Calculated properties

Experiment gives MgO (Fm-3m) a volume of 9.34 Å³/atom (diffraction). h-magnesium oxide was studied in PBE+D3(BJ), where its mean atomic volume equals 11.0 Å3/atom.

Within PBEsol, La$_2$BiSb$_3$ (Aem2, no. 39) (biaxially strained by -2% in the (001) plane) (remark: doubtful) is found to have a mean density of states in a window of roughly ±0.4 eV centred on E$_F$ of 0.433 states/eV per atom and an elastic strain energy of 8.892 meV per atom.

ordered CsSn$_{0.5}$Ge$_{0.5}$Cl$_3$ (P4/m, no. 83) was studied in PBEsol, where its direction-averaged hole mass m$_h$ (harmonic mean) equals 0.064 m₀.

Within PBE, CoAgAl$_2$ (P4/mmm, no. 123) (-3.6% biaxial strain in (001), no Poisson relaxation) is found to have a net magnetization of 0.11 Bohr magnetons per atom.

Fe2PtNi5 (Pmmm) (-3% biaxial strain in the (001) plane) was studied in PBE, where its net magnetization equals 1.17 Bohr magnetons per atom.

ordered SnS$_{0.25}$Se$_{0.5}$Te$_{0.25}$ (Pmm2, no. 25) was studied in r2SCAN (remark: doubtful: it includes the strain energy of another functional's geometry), where its ΔH$_f$ equals -0.33 eV/atom.

In experiments on NaSH (P21/m), a = 3.916, b = 4.454, c = 5.938 Å (4 K, neutron powder diffraction, on the paper's own axes). In experiments on NaSH (R-3m), the density is 1.79 g/cm³ (given as specific gravity). NaSH (sodium hydrogen sulfide) (P2$_1$/m, no. 11) was studied in PBE+D3(BJ), where its mass per unit volume equals 1.899 g/cm3, its average distance from each atom to its closest neighbor equals 1.767 angstrom, its unit-cell edge length a equals 3.827 angstrom, its lattice parameter b equals 4.445 angstrom, its length of lattice vector c equals 5.853 angstrom and its interaxial angle β in the conventional cell equals 100.1 °.

ordered Hf$_{0.5}$Zr$_{0.5}$SSe (P3m1, no. 156) (biaxially strained by -1.2% in the (0001) plane) was studied in PBE+D3(BJ) (remark: doubtful: the gap is so narrow that the bands may be inverted), where its electron effective mass m* equals 0.43 m₀.

ordered Ba$_{0.5}$Sr$_{0.5}$V$_2$O$_4$ (P2$_1$, no. 4) was studied in r2SCAN, where its net magnetization equals 0.57 Bohr magnetons per atom.

Within PBE, ordered ScGa$_{0.5}$Al$_{0.5}$O$_3$ (Cm, no. 8) (P = 5 GPa) is found to have a theoretical bandgap of 4.02 eV.

Experiment gives GaP (wurtzite, P63mc) a band gap of 2.13 eV (nanostructure, 4 K). wurtzite gallium phosphide was studied in GW (G0W0@PBE), where its theoretical lowest direct band-gap energy E$_{dir}$ equals 1.895 eV.

Experiment gives LiTaO3 (R3c) a volume of 10.56 Å³/atom (diffraction). Within SevenNet-0 (machine-learned potential), ilmenite-type lithium tantalate is found to have a mean atomic volume of 11.5 Å3/atom.

Within RPBE, a two-dimensional crystal of GeSe (germanium selenide) (both in-plane lattice constants changed by +3%) (remark: doubtful: it relaxed to a cell whose proportions differ from the given one's by over 8%) is found to have a theoretical bandgap of 1.62 eV.

Measurements on BiFeO3 (perovskite) find a saturation moment per atom of 0.01 μB (in a saturating field, 5 K, weak ferromagnetism of canted antiferromagnet, epitaxial film, SQUID magnetometry). Within PBEsol, rhombohedral bismuth ferrite (R3c, no. 161) (+3.6% biaxial strain in (0001), no Poisson relaxation) is found to have a net magnetization of 0.00 Bohr magnetons per atom.

ilmenite (TiFeO$_3$) was studied in LAK, where its net magnetization equals 0.80 Bohr magnetons per atom.

Within PBE+U, Fe3CoZr2O8 (C2/c) is found to have a largest on-site spin moment of 3.720 Bohr magnetons.

Within PET-OMAD-S (machine-learned potential), WGeSi (Pm, no. 6) (biaxially strained by +2% in the (001) plane) is found to have a mean atomic volume of 14.6 Å3/atom.

As measured, Ge0.25Si0.75 (diamond-type random alloy, Fd-3m) has a highest zone-centre phonon of 502 cm⁻¹ (film, 300 K, Raman scattering). ordered Ge$_{0.25}$Si$_{0.75}$ (P3m1, no. 156) (P = 1 GPa) was studied in GFN1-xTB (tight binding) (remark: without LO-TO splitting), where its ω$_{max}$(Γ) equals 455 cm^-1.

A sheet of YZrCl2 (+2.4% biaxial strain in its plane) was studied in PET-MAD-S 1.6 (machine-learned potential), where its lowest q = 0 optical phonon frequency ν$_{opt}$ (minus sign if imaginary) equals 70.61 cm^-1.

ordered Sn$_{0.625}$Si$_{0.375}$ (P-43m, no. 215) was studied in LDA, where its lowest q = 0 optical phonon frequency ν$_{opt}$ (minus sign if imaginary) equals 56.41 cm^-1.

GaSc$_5$N$_6$ (P-6m2, no. 187) was studied in PBE, where its electron effective mass m* equals 0.53 m₀.

ordered InP$_{0.5}$As$_{0.5}$ (Cm, no. 8) was studied in MACE-MPA-0 (machine-learned potential), where its mean atomic volume equals 28.1 Å3/atom.

LiLuCrO$_4$ (P4/nmm, no. 129) was studied in PBE+U, where its mean atomic volume equals 11.3 Å3/atom.

Within revPBE+D3(BJ), ordered Mg$_{0.5}$Zn$_{0.5}$O (P-6m2, no. 187) is found to have a lowest q = 0 optical phonon frequency ν$_{opt}$ (minus sign if imaginary) of 191.3 cm^-1.

Sn$_5$CdO$_6$ (P4mm, no. 99) (P = 4 GPa) was studied in r²SCAN+D3(BJ) (remark: doubtful), where its mean density of states in a window of roughly ±0.4 eV centred on E$_F$ equals 0.165 states/eV per atom.

Within CHGNet 0.3.0 (machine-learned potential), ZnGa$_2$S$_4$ (zinc thiogallate) (P-42m, no. 111) is found to have a mean atomic volume of 22.0 Å3/atom.

In experiments on SrTiO3 (Pm-3m), the electron mass is 1.5 mₑ (a cyclotron mass, at a low temperature, by quantum oscillations, on electron-doped single crystals). Within r2SCAN, cubic STO (Pm-3m, no. 221) (+2% biaxial strain in (001), no Poisson relaxation) is found to have an electron effective mass m* of 0.65 m₀.

Ta4WN5 (P-6m2) (-1% uniaxial strain along [0001]) was studied in PBEsol, where its mean density of states in a window of roughly ±0.2 eV centred on E$_F$ equals 0.229 states/eV per atom, its elastic strain energy equals 2.384 meV per atom and its uniaxial stress (+ tensile, − compressive) equals -7.330 GPa.

ordered GaTe$_{0.75}$Se$_{0.25}$ (P3m1, no. 156) was studied in r²SCAN+D3(BJ), where its unit-cell edge length a equals 3.997 angstrom, its length of lattice vector c equals 16.72 angstrom, its mass per unit volume equals 5.317 g/cm3, its average distance from each atom to its closest neighbor equals 2.521 angstrom, its distance from selenium to the closest atom in its first coordination shell equals 2.534 angstrom and its maximum first-shell bond length around selenium equals 2.534 angstrom.

As measured, Ti2Ni (Fd-3m) has a formation enthalpy of -20 kcal/mol, or -0.289 eV/atom (298 K). Within PBEsol, Ti2Ni (I4/mcm) is found to have a ΔH$_f$ of -0.28 eV/atom.

NbNiSi (F-43m, no. 216) (P = 1.5 GPa) was studied in revTPSS, where its mean atomic volume equals 14.6 Å3/atom.

VZr$_7$N$_8$ (P-3m1, no. 164) (using the VMo$_7$N$_8$ cell parameters) was studied in optB88-vdW, where its mean density of states in a window of roughly ±0.4 eV centred on E$_F$ equals 0.416 states/eV per atom, its spin polarization near the Fermi level equals 1.52 % and its largest on-site spin moment equals 0.789 Bohr magnetons.